La2O3 (P-3m1): calculated and measured properties

Static dielectric constant: calculated: DFT (LDA) 23.97 | lab: 30 (approximate value)
Band gap: calculated: HSE06@PBE 5.69 eV; r2SCAN+D4 4.23 eV; DFT-PBEsol 3.77 eV; DFT-PBE 3.85 eV; DFT-HSE06 5.38 eV; DFT-r2SCAN 4.24 eV; PBE+D3(BJ) 3.87 eV; GW (G0W0@PBE) 5.34 eV; DFT (LDA) 3.73 eV | lab: 6.0 eV (indirect, approximate); 5.8 eV (hexagonal); 5.5 eV
Lattice constant a: calculated: DFT (LDA) 3.885 Å | lab: 3.93 Å (powder X-ray diffraction)
Lattice constant c: calculated: DFT (LDA) 5.95 Å | lab: 6.13 Å (hexagonal); 6.13 Å (hexagonal); 6.142 Å (hexagonal); 6.132 Å (P-3m1 lanthanum oxide, powder XRD)
Electronic dielectric constant: calculated: DFT (LDA) 4.899 | lab: 4 (from refractive index squared)
Highest zone-center phonon (calculated without LO-TO splitting): calculated: DFT-PBE 426.3 cm⁻¹; DFT (LDA) 448.2 cm⁻¹; PET-MAD-S 1.6 (machine-learned potential) 444.3 cm⁻¹; r2SCAN+D4 444.7 cm⁻¹; PET-OMat-S (machine-learned potential) 428.3 cm⁻¹ | lab: 408 cm⁻¹ (single crystal, Raman spectroscopy)
Density: calculated: DFT (LDA) 6.957 g/cm³ | lab: 6.51 g/cm³ (hexagonal, X-ray)